Simulation summary

When Co2TaAl (space group P4/mmm) is calculated with r2SCAN, the maximum atomic magnetic moment μ_max is 1.18 μB, the magnetic polarization J is 0.45 T, the Fermi-level spin polarization magnitude is 90 % and the energy by which FM order is favored over the best competing order is 64 meV per magnetic atom. In the lab, Co2TaAl (phase not stated) shows a saturation moment per atom of 0.375 μB (at 4.2 or 5 K). In the lab, Co2TaAl (Fm-3m) shows an ordered moment of 0.75 μB (for Co). When pyrochlore lead(II) titanate is calculated with HSE06, the net magnetic moment μ is 0.00 μB/atom. We ran r2SCAN on rhombohedral Ni₆RuAl₅Si₃ (space group R3m) and found that its cell volume per atom is 12.2 A^3/atom. When the (001) face of tetragonal Ta₂ReGe (space group P4/nmm) is calculated with r2SCAN, the E_surf is 0.89 J m⁻². We ran r2SCAN+rVV10 on trigonal Zn₃Ge₂Te₆ (space group P3m1) and found that its calculated band gap is 0.00 eV. When tetragonal Al₂TeSe₂ (space group I4₁md) is calculated with r2SCAN+rVV10, the cell volume per atom is 28.2 A^3/atom. When the (21-30) surface of Fe6AlGe (space group P-6m2) is calculated with r2SCAN, the E_surf is 1.95 J m⁻². We ran r2SCAN on monoclinic RhIrCu₂B₂ (space group Cc) and found that its shear modulus is 69 GPa and its Young's modulus (Y) is 186 GPa. When Ta3Ni7Sb2 (space group P-4m2) is calculated with r2SCAN, the cell volume per atom is 15.5 A^3/atom. We ran HSE06 on MnTi3O8 (space group P-4m2) and found that its formation energy per atom is -2.79 eV/atom. We ran HSE06 on tetragonal Zr₂O₃Se (space group P4/nmm) and found that its calculated band gap is 2.62 eV. When orthorhombic LiMg₂AlTeSe₃ (space group Pmn2₁) is calculated with r2SCAN+rVV10, the net magnetic moment μ is 0.00 μB/atom. We ran r2SCAN on cubic ZrTc (space group Pm3̄m) and found that its formation energy per atom is -0.40 eV/atom. When cubic Be₃₁ZnC₁₆ (space group I4̄3m) is calculated with r2SCAN, the net magnetic moment μ is 0.00 μB/atom. We ran r2SCAN+rVV10 on the (211) face of cubic Ca₂Ir (space group Fm3̄m) and found that its workfunction is 2.98 eV. When cubic Hg(NO₃)₂ (space group Pa3̄) is calculated with r2SCAN+D4, the net magnetic moment μ is 0.00 μB/atom. We ran r2SCAN on orthorhombic Na₃Mg₂NbO₆ (space group Fddd) and found that its density is 3.94 g cm⁻³, its ΔE vs. competing phases is 35 meV per atom and its cohesive energy Ec is 5.10 eV/atom. When monoclinic CaGaSiN₃ (space group Cc) is calculated with HSE06, the calculated min. direct gap is 4.92 eV and the calculated band-gap energy (incl. SOC) is 4.80 eV. We ran HSE06 on monoclinic Cs₂HfW₂TeO₁₂ (space group C2/m) and found that its cell volume per atom is 15.5 A^3/atom. When rhombohedral Gd₆WO₁₂ (space group R3̄) is calculated with r2SCAN, the maximum atomic magnetic moment μ_max is 6.83 μB, the magnetic polarization J is 0.00 T and the energy by which FM order is favored over the best competing order is -5 meV per magnetic atom. When orthorhombic RaCoAl₄ (space group Pmma) is calculated with r2SCAN, the shear modulus is 39 GPa and the Young's modulus (Y) is 96 GPa. When Ti3Cr2Ge3 (space group P63/mcm) is calculated with r2SCAN, the maximum atomic magnetic moment μ_max is 2.58 μB, the magnetic polarization J is 0.00 T, the Fermi-level spin polarization magnitude is 0.00 % and the energy by which FM order is favored over the best competing order is -210 meV per magnetic atom. We ran r2SCAN on orthorhombic BeSiAs₂ (space group Pna2₁) and found that its formation energy per atom is -0.28 eV/atom. We ran r2SCAN on the (001) face of tetragonal Mg₂Cr₈Pd₉Pt₄Ag (space group P4/mmm) (remark: on the Mg2PdAg side of (001), C next to Pd, O to Ag and Mg) and found that its activation barrier Ea for dissociative adsorption of CO₂(g) calculated with the r2SCAN functional is 0.05 eV, its DFT-r2SCAN reaction barrier for CO₂ dissociation from the adsorbed molecular precursor is 0.95 eV, its CO₂ dissociation TS energy (r2SCAN) is 0.05 eV and its r2SCAN dissociative adsorption energy of CO₂ (adjacent fragments) is -0.51 eV.